DFT results

Crystal & Symmetry & Case & Method & Remark & Result & observed \\
\hline
MgVO$_{3}$ & Cmcm & -2% biaxial strain in the (010) plane & DFT-HSE06 & - & largest spin moment on one atom 0.716 μB; median energy of the optical transitions 9.953 eV & - \\
UPtGa$_{5}$ & P4/mmm & - & WC & doubtful & largest spin moment on one atom 0.730 μB & ordered moment = 0.24 μB (for U, neutron diffraction) \\
MnPtSe$_{3}$S & Pm & spins 120° spiral & DFT-HSE06 & - & largest spin moment on one atom 3.619 μB & - \\
VAu$_{3}$ & P6$_{3}$/mmc & - & PBEsol+SOC & - & largest spin moment on one atom 2.264 μB; largest orbital moment on one atom, in size 0.074 μB & - \\
manganese perrhenate & P$\bar{3}$m1 & +1.5% biaxial strain in the (0001) plane, other dimensions held & rVV10 & not the ground state & largest spin moment on one atom 4.194 μB; energy relative to the unstrained cell 2.248 meV/atom; mean in-plane stress, positive in tension 1.422 GPa & - \\
RuAgF$_{6}$ & R$\bar{3}$ & -2.4% uniaxial strain along [0001] & PBEsol0 & - & largest spin moment on one atom 2.253 μB & - \\
Cs3NiO2 & P42/mnm & - & mBEEF & - & largest spin moment on one atom 0.871 μB & - \\
GeCu2O4 & C2/c & - & DFT-PBEsol & doubtful: it relaxed to a cell whose proportions differ from the given one's by over 8% & largest spin moment on one atom 0.547 μB & GeCu2O4 (I41/amd): ordered moment = 0.89 μB (for Cu, 2 K, neutron powder diffraction) \\
Rb$_{2}$NiF$_{5}$ & P4/mmm & spins alternating (100) planes & DFT-HSE06 & - & largest spin moment on one atom 0.931 μB & - \\
RbIrSbO$_{6}$ & P312 & +1.8% shear strain between [11-20] and [0001] & DFT-r2SCAN & - & largest spin moment on one atom 1.519 μB; energy relative to the unstrained cell 0.252 meV/atom; shear stress 0.248 GPa & - \\
BaReF$_{6}$ & R$\bar{3}$ & - & HLE17 & - & largest spin moment on one atom 2.487 μB & - \\
Ca$_{2}$CrVO$_{6}$ & C2/m & - & DFT-PBEsol & - & largest spin moment on one atom 2.181 μB & - \\